CrSiTe3 (R-3): theory against experiment

Highest zone-center phonon (calculated without LO-TO splitting)
- calculated, r2SCAN+D3(BJ): 517.7 cm⁻¹
- calculated, rVV10: 483.5 cm⁻¹
- calculated, PET-OMat-S+D3(BJ) (machine-learned potential): 499.6 cm⁻¹
- calculated, r2SCAN+rVV10: 515 cm⁻¹
- measured: 518 cm⁻¹ (at a low temperature, by Raman spectroscopy, on a single crystal)
- measured: 518.4 cm⁻¹ (single crystal, high-resolution Raman)

Net moment
- calculated, vdW-DF-cx: 0.6 μB/atom
- calculated, HISS: 0.6 μB/atom
- calculated, r2SCAN: 0.6 μB/atom
- calculated, PBE+D3(BJ): 0.6 μB/atom
- calculated, r2SCAN+rVV10: 0.6 μB/atom
- calculated, mBJ: 0.6 μB/atom
- calculated, PBE: 0.6 μB/atom
- calculated, HSE06: 0.6 μB/atom
- calculated, PBE0: 0.6 μB/atom
- calculated, LDA: 0.6 μB/atom
- calculated, optPBE-vdW: 0.6 μB/atom
- calculated, r2SCAN+D3(BJ): 0.6 μB/atom
- calculated, PBEsol+SOC: 0.602 μB/atom
- calculated, rVV10: 0.6 μB/atom
- measured: 0.56 μB (saturation moment per atom, single crystal, 2 K, vibrating sample magnetometry)
- measured: 0.6 μB (saturation moment per atom, layered van der Waals honeycomb, single crystal, 2 K, isothermal magnetization)
- measured: 0.572 μB (saturation moment per atom, single crystal, 2 K, SQUID magnetometry)

Bulk modulus
- calculated, r2SCAN: 22 GPa
- calculated, r2SCAN+rVV10: 30.7 GPa
- measured: 37 GPa